Computed values

Task: estimate the r2SCAN meta-GGA result for Ag4HF3 in Pm-3m.
Answer: wavenumber of the lowest-lying optical phonon at the Brillouin zone centre (negative if imaginary) -214.9 1/cm and n_e − n_o 0.000

Task: estimate the SevenNet-0 (machine-learned potential) result for InAuGe2O6 in R3.
Answer: bulk modulus K 108 GPa

Task: estimate the HSE06+D3 result for nitrogen (N) in P63/mmc (remark: doubtful: two programs disagree under rev-vdW-DF2).
Answer: lattice parameter a 3.668 Å and c 7.430 Å
Experimentally, it has a = 4.05, c = 6.604 Å (45 K).

Q: What does MACE-MPA-0 (machine-learned potential) give for Cd2Hg2SSe3 in P3m1?
A: The heat of formation is -0.42 eV/atom.

Q: What does GGA-PBEsol give for CsCl-type iron monosilicide?
A: The atomic volume is 10.2 Å³/atom.

Task: estimate the DFT-LDA result for V3Se2 in I4/mmm.
Answer: wavenumber of the lowest-lying optical phonon at the Brillouin zone centre (negative if imaginary) 60.23 1/cm

Task: estimate the r2SCAN meta-GGA result for NaCuSe in Cmcm (at 2 GPa) (remark: without LO-TO splitting).
Answer: maximum zone-center phonon frequency (no LO-TO splitting) 318 1/cm

Task: estimate the GGA-PBEsol result for Mg2BN2Br in C2/c (pressure: 2 GPa).
Answer: atomic volume 14.9 Å³/atom

Task: estimate the r2SCAN meta-GGA result for chalcopyrite magnesium germanium arsenide.
Answer: atomic volume 24.7 Å³/atom

Task: estimate the HSE06 hybrid DFT result for SnGeSeTe in P21/m (uniaxially strained by +2% along [010]) (remark: doubtful: the step to a band edge, which was taken from another method's bands, may not hold here).
Answer: calculated energy gap 0.82 eV

Q: What does HSE06+BSE give for magnesium metatitanate (MgTiO3) in Pm-3m?
A: The n(589 nm) with excitonic effects is 2.594.
Measurements on MgTiO3 (geikielite (hexagonal), R-3) find a refractive index of 2.19 (mean index).

Q: What does PET-OMAD-S+D3(BJ) (machine-learned potential) give for Hg3Mg3S4Se2 in P3m1 (remark: without LO-TO splitting)?
A: The maximum zone-center phonon frequency (no LO-TO splitting) is 374 1/cm.

Q: What does AM05 give for Ga3Au2Y in P6/mmm?
A: The heat of formation is -0.48 eV/atom.

Task: estimate the LDA (VWN) result for InNiBi in F-43m.
Answer: D(E) averaged from about 0.2 eV below to about 0.2 eV above E_F 0.436 states/eV per atom and average Fermi velocity 7.644 10⁵ m/s

Task: estimate the GGA-PBEsol result for ordered Cd0.5Zn0.5Rh in Fm-3m.
Answer: bulk modulus K 178 GPa

Task: estimate the DFT-LDA result for Ga7N2P4As in R3m (remark: doubtful: it includes the strain energy of another functional's geometry).
Answer: heat of formation -0.30 eV/atom

Task: estimate the GGA-PBEsol result for AgRh2Sc3 in P4/mmm (remark: doubtful).
Answer: D(E) averaged from about 0.2 eV below to about 0.2 eV above E_F 0.528 states/eV per atom

Q: What does r2SCAN meta-GGA give for Ag3Y2Ba in P4/mmm?
A: The heat of formation is -0.28 eV/atom.

Q: What does MACE-MPA-0 (machine-learned potential) give for AgCuLa2Mg2P4 in Cm?
A: The atomic volume is 21.3 Å³/atom.

Q: What does HISS+SOC give for ZnAg2Br4 in I-4?
A: The bulk modulus K is 11 GPa.

Task: estimate the mBEEF result for ZnBiAsO in R-3m.
Answer: calculated lowest direct bandgap 1.043 eV

Task: estimate the r²SCAN+D3(BJ)-ATM result for ZnCu2GeSeSTe2 in Cm.
Answer: D(E) averaged from about 0.2 eV below to about 0.2 eV above E_F 0.062 states/eV per atom

Q: What does MVS give for LaGeTaO6 in P-31c?
A: The electron effective mass is 1.11 m0.

Task: estimate the PET-MAD-S 1.6 (machine-learned potential) result for ordered HgS0.25Se0.75 in Pm.
Answer: Debye characteristic temperature from elastic data 141.5 K

Q: What does GW (G0W0 from HSE06) give for gallium monoxide (GaO) in Immm (pressure: 8 GPa)?
A: The calculated lowest direct bandgap is 4.611 eV.

Task: estimate the optB88-vdW result for InAg2Ca in I4/mmm.
Answer: calculated energy gap 0.00 eV

Task: estimate the r2SCAN meta-GGA result for Ti2ZrZn3N6 in P31m.
Answer: ρ 5.789 g/cm3, mean nearest-neighbor separation 1.990 Å, lattice parameter a 5.443 Å, c 5.223 Å, average bond length from Zr to its 6 closest atoms 2.196 Å and average bond length from Ti to its 6 closest atoms 2.117 Å

Q: What does r²SCAN+D3(BJ)-ATM+SOC give for La4PAsSb2 in P2/m?
A: The heat of formation is -1.66 eV/atom.

Q: What does r2SCAN meta-GGA give for BaAlP2O8 in P-3m1?
A: The D(E) averaged from about 0.4 eV below to about 0.4 eV above E_F is 0.501 states/eV per atom.

Task: estimate the MACE-MPA-0 (machine-learned potential) result for PdKRbC2 in P3m1.
Answer: wavenumber of the lowest-lying optical phonon at the Brillouin zone centre (negative if imaginary) 54.40 1/cm

Task: estimate the DD-RSH-CAM result for AlYN2 in P3m1 (+3% strain along the [1-100] axis, no transverse cell relaxation).
Answer: calculated lowest direct bandgap 3.574 eV

Task: estimate the r²SCAN+rVV10 result for Ru5Nb in Cmmm.
Answer: D(E) averaged from about 0.4 eV below to about 0.4 eV above E_F 0.979 states/eV per atom